First-principles data

1. CuSiP2 (P-4m2): PET-OMat-S (machine-learned potential) elastic constant C44 56.89 GPa, Poisson's ratio (Hill average) 0.311, longitudinal speed of sound in a polycrystal 6.389 km/s, transverse speed of sound in a polycrystal 3.348 km/s, elastic Debye temperature 425.9 K
2. Na3Ag3Sb2 (R-3m): r²SCAN (remark: doubtful) mean electron mass 0.19 electron masses
3. SrCa3Ge2O8 (Pm): r²SCAN (remark: without LO-TO splitting) top optical phonon 684 cm⁻¹
4. WMoN2 (P3m1): PET-MAD-S 1.6 (machine-learned potential) bulk modulus 242 GPa
5. Mg2SnSiN4 (I-42m): r²SCAN-L mean electron mass 0.25 electron masses
6. Ta2Nb2Pt (Cm): r²SCAN volume 17.4 Å³ per atom
7. Ti2AgAl3 (Cmmm), biaxial ε∥ = +0.75%, (010) plane: PET-OMat-S (machine-learned potential) (remark: without LO-TO splitting) top optical phonon 323 cm⁻¹
8. Hf2ZrTa3Mn6 (Cmmm): optB88-vdW density of states within about 0.4 eV of the Fermi level 0.895 states/eV per atom, largest spin moment on one atom 0.007 μB
9. CoV2S6 (C2/m): PBEsol+DMFT largest lasting moment of a d shell in the paramagnet 0.328 μB, largest instantaneous moment of a d shell 1.784 μB, mass enhancement of the quasiparticles 1.369
10. HfZrSe10 (Amm2): optB88-vdW volume 26.8 Å³ per atom
11. lutetium sesquiselenide (R-3c): r²SCAN volume 27.0 Å³ per atom
12. Hf3TaCN3 (Immm): r²SCAN density of states within about 0.2 eV of the Fermi level 0.272 states/eV per atom
13. Al4Sb3As (R-3m): r²SCAN volume 22.1 Å³ per atom
14. In5Ga2N7 (R3m): PBEsol (remark: without LO-TO splitting) top optical phonon 664 cm⁻¹
15. A15 Ta3Au: rMS-RPBEl calculated band gap 0.00 eV [lab value: band gap = 0 eV (A15, a metal, no gap)]
16. Nb3CrC4 (Pm-3m), biaxial ε∥ = -2%, (001) plane: MS1 net moment 0.28 μB per atom
17. InGa2BP4 (R3m), biaxial ε∥ = +0.5%, (0001) plane: HISS volume 19.2 Å³ per atom
18. silicon(IV) oxide (Ibam), uniaxial strain ε = -1.2% along [100]: PBEsol volume 13.2 Å³ per atom [lab value: unstrained SiO2 (P3121): volume = 12.58 Å³/atom (diffraction)]
19. Cd2SnSe4 (I-42m): PBEsol volume 28.7 Å³ per atom
20. Ta6CN2 (P-31m): SevenNet-0 (machine-learned potential) lowest optical phonon at the zone centre (negative if imaginary) 89.08 cm⁻¹
21. Ta2Nb (I4/mmm): PBEsol+DMFT largest lasting moment of a d shell in the paramagnet 0.125 μB, largest instantaneous moment of a d shell 1.733 μB, mass enhancement of the quasiparticles 1.039
22. Li4Co (I4/m): PBEsol (remark: without LO-TO splitting) top optical phonon 397 cm⁻¹
23. Ge4S2SeTe (P4mm): LAK calculated band gap 0.54 eV
24. AgAsO2 (P21/m): HSE06 calculated band gap 3.13 eV